Simulation summary

hexagonal intermetallic Pt₂Sn₃ in P6₃/mmc, No. 194
functional: PET-OMat-S (machine-learned potential)
bulk modulus K: 103 GPa

orthorhombic caesium oxide in Pnma, No. 62
functional: DFT (r2SCAN)
mean atomic volume: 31.0 A^3/atom
experimental value: Cs2O (R-3m): volume = 33.10 Å³/atom (diffraction)

orthorhombic PbSi₃C₂Ge₂ in Cmm2, No. 35, external pressure of 5 GPa
functional: DFT (r2SCAN)
lattice parameter a: 6.256 Å
b-axis length: 7.803 Å
c-axis length: 5.284 Å
density ρ: 5.933 g cm⁻³
avg. NN distance r_NN: 2.079 Å
average distance from the Pb site to its 2 nearest neighbors: 2.453 Å

tetragonal intermetallic LaNiAl₃ in I4mm, No. 107
functional: PET-OMat-S (machine-learned potential)
mean atomic volume: 19.3 A^3/atom

Ba2Sc2MnO6 in I4/mmm
functional: DFT (PBE)
highest spin magnetic moment among all atomic sites: 3.417 μB

wurtzite cadmium telluride in P6₃mc, No. 186
functional: AM05
bulk modulus K: 36 GPa
experimental value: CdTe (F-43m): bulk modulus = 42.1 GPa

hexagonal platinum silicide in P6₃mc, No. 186
functional: DFT (r2SCAN)
formation energy: -0.42 eV/atom
experimental value: PtSi (Pnma): formation enthalpy = -120 kJ/mol, or -0.62 eV/atom (298.15 K)

hexagonal lead mercury selenide PbHgSe₂ in P6̄m2, No. 187, external pressure of 1 GPa
functional: PBE+D3(BJ)
lattice parameter a: 4.305 Å
c-axis length: 16.26 Å
density ρ: 7.199 g cm⁻³
avg. NN distance r_NN: 2.713 Å
shortest bond length from Pb to its first coordination sphere: 2.849 Å
longest Pb–neighbour distance in the first coordination sphere: 2.849 Å

CdHg2S3 in P3m1
functional: DFT (PBEsol)
mean atomic volume: 25.3 A^3/atom

tetragonal ordered BaHf₀.₅Zr₀.₅O₃ in P4/mmm, No. 123, (110)-plane biaxial strain: -2.4%, cell clamped out of plane
functional: DFT (PBEsol)
lowest zone-center optical phonon frequency (negative if imaginary): 85.44 cm-1
mean high-frequency relative permittivity: 4.845
direction-averaged n(0): 2.201

tetragonal ordered PbZr₀.₅Ti₀.₅O₃ in P4/mmm, No. 123
functional: DFT (PBEsol)
calculated minimum vertical band gap: 1.694 eV

triclinic ordered LiScSi₀.₅Ge₁.₅O₆ in P1, No. 1
functional: rigid-ion Morse (force field)
G_H: 56.69 GPa
aggregate Young's modulus Y (VRH): 142.2 GPa
ν_H: 0.254
v_L (polycrystal): 6.780 km s⁻¹
aggregate shear-wave velocity V_S: 3.893 km s⁻¹
Debye characteristic temperature from elastic data: 561.9 K